First-principles data

Task: estimate the GFN1-xTB (tight binding) result for ordered In₀.₂Ga₀.₈P₀.₄As₀.₆ (Imm2, no. 44) (biaxially strained by -3% in the (001) plane).
Answer: mean atomic volume 23 Å³/atom

Task: estimate the DFT-PBEsol result for In₃BN₄ (P6̄m2, no. 187).
Answer: mean atomic volume 13 Å³/atom

Q: What does r2SCAN+rVV10 give for Y2PdAu3Ga4 (P-4m2)?
A: The mean atomic volume is 19 Å³/atom.

Q: What does PET-MAD-S 1.6+D3(BJ) (machine-learned potential) give for C₆H₆N₂O₄S (Cc, no. 9) (under an applied pressure of 1.5 GPa)?
A: The mean atomic volume is 9 Å³/atom.
When C6H6N2O4S (Cc) at ambient pressure is measured, the volume is 10.65 Å³/atom (291 K, diffraction).

Q: What does DFT-PBEsol give for SnMgO₂ (P2₁/m, no. 11)?
A: The mean atomic volume is 16 Å³/atom.

Q: What does DFT-PBEsol give for YSc₂In₂N₅ (R3m, no. 160)?
A: The mean atomic volume is 12 Å³/atom.

Task: estimate the DFT-PBEsol result for Zr₂CrMnCo₂ (Cmcm, no. 63) (remark: doubtful).
Answer: mean atomic volume 14 Å³/atom

Task: estimate the DFT-PBEsol result for Zr₂Co₃Ni (R3̄m, no. 166).
Answer: mean atomic volume 13 Å³/atom

Q: What does DFT (r2SCAN) give for Cr₃Pt₁₃ (Amm2, no. 38) (remark: not the ground state)?
A: The mean atomic volume is 15 Å³/atom.

Task: estimate the DFT-PBEsol result for AgAlSe₂O₈ (C2/m, no. 12).
Answer: mean atomic volume 13 Å³/atom

Q: What does DFT-PBEsol give for MgScBi (P4/nmm, no. 129)?
A: The mean atomic volume is 25 Å³/atom.

Q: What does HSE12s give for TaW₅ (C2/m, no. 12)?
A: The mean atomic volume is 16 Å³/atom.

Task: estimate the DFT-PBEsol result for LaRuIrAsP (C222, no. 21).
Answer: mean atomic volume 18 Å³/atom

Q: What does DFT-PBEsol give for calcium squarate (I4₁/amd, no. 141)?
A: The mean atomic volume is 14 Å³/atom.

Q: What does PET-OMat-S (machine-learned potential) give for Pb₇HgSe₇Te (P3m1, no. 156)?
A: The mean atomic volume is 37 Å³/atom.

Q: What does DFT (r2SCAN) give for Zn2STe (I-42d)?
A: The mean atomic volume is 24 Å³/atom.

Task: estimate the hybrid DFT (HSE06) result for RbNaGeF₆ (P312, no. 149).
Answer: mean atomic volume 18 Å³/atom

Task: estimate the TM result for RuIr2Ge (Fm-3m) (remark: doubtful).
Answer: mean atomic volume 14 Å³/atom

Task: estimate the PET-OMat-S (machine-learned potential) result for TaPt₄Al₅ (P4/mmm, no. 123).
Answer: mean atomic volume 15 Å³/atom

Task: estimate the hybrid DFT (HSE06) result for thallium bismuth sulfide (R3m, no. 160).
Answer: mean atomic volume 28 Å³/atom
As measured, TlBiS2 (R-3m) has a volume of 26.59 Å³/atom (295 K, diffraction).

Task: estimate the DFT-PBEsol result for TiMnGaC (P6̄m2, no. 187).
Answer: mean atomic volume 12 Å³/atom

Q: What does Stillinger-Weber (force field) give for ordered Cd₀.₆Hg₀.₄S (Imm2, no. 44) (biaxially strained by +1.5% in the (001) plane)?
A: The mean atomic volume is 25 Å³/atom.

Task: estimate the DFT (r2SCAN) result for Zr2W2N3 (C2/m).
Answer: mean atomic volume 12 Å³/atom

Task: estimate the DFT-PBEsol result for HfMo2Si3C6 (P3m1).
Answer: mean atomic volume 12 Å³/atom

Task: estimate the rev-vdW-DF2 result for SnHgSe₂ (P3m1, no. 156).
Answer: mean atomic volume 31 Å³/atom

Q: What does DFT-PBEsol give for ordered CuZn₀.₅Cd₀.₅GaS₃ (P1, no. 1) (biaxially strained by -2.4% in the (001) plane)?
A: The mean atomic volume is 19 Å³/atom.

Task: estimate the PET-OMat-S (machine-learned potential) result for MgNi₅Sn (P4/mmm, no. 123).
Answer: mean atomic volume 14 Å³/atom

Task: estimate the DFT-PBEsol result for ordered Zr₀.₅Ti₀.₅WC₂ (C2/m, no. 12) (biaxially strained by +2.4% in the (001) plane).
Answer: mean atomic volume 11 Å³/atom

Q: What does r2SCAN+D3(BJ) give for NbMo3Se6Te2 (P3m1) (at 4 GPa)?
A: The mean atomic volume is 20 Å³/atom.

Task: estimate the PET-MAD-S 1.6 (machine-learned potential) result for C40 CrSi2 (P6222) (-1.5% biaxial strain in the (0001) plane).
Answer: mean atomic volume 11 Å³/atom
In experiments on unstrained CrSi2 (P6422), the volume is 12.02 Å³/atom (diffraction).

Q: What does DFT-PBEsol give for TiRhCoZn (F-43m)?
A: The mean atomic volume is 13 Å³/atom.

Q: What does OFR2 give for NiAs-type zirconium monotelluride?
A: The mean atomic volume is 24 Å³/atom.
In experiments on ZrTe (P63/mmc), the volume is 22.75 Å³/atom (diffraction).